formula  space group  system  method  remark  result  observed
Mg2ZnHgTe4  Pmm2  -  DFT-PBEsol  -  energy relative to the Pm order 3.508 meV/atom  -
Ca2FeMoO6  P4/mmm, No. 123  lattice parameters set to Sr2FeMoO6 values  DFT-HSE06  doubtful  largest spin moment on one atom 4.184 μB  unstrained Ca2FeMoO6 (P21/c): ordered moment = 4 μB (for Fe, neutron diffraction)
Nb2GaSi  P6_3/mmc, No. 194  -  DFT-r2SCAN  -  density of states within about 0.2 eV of the Fermi level 0.617 states/eV per atom  -
BaHgSi  P6_3/mmc, No. 194  -  DFT (LDA)  without LO-TO splitting  highest zone-center phonon frequency 279 cm⁻¹  -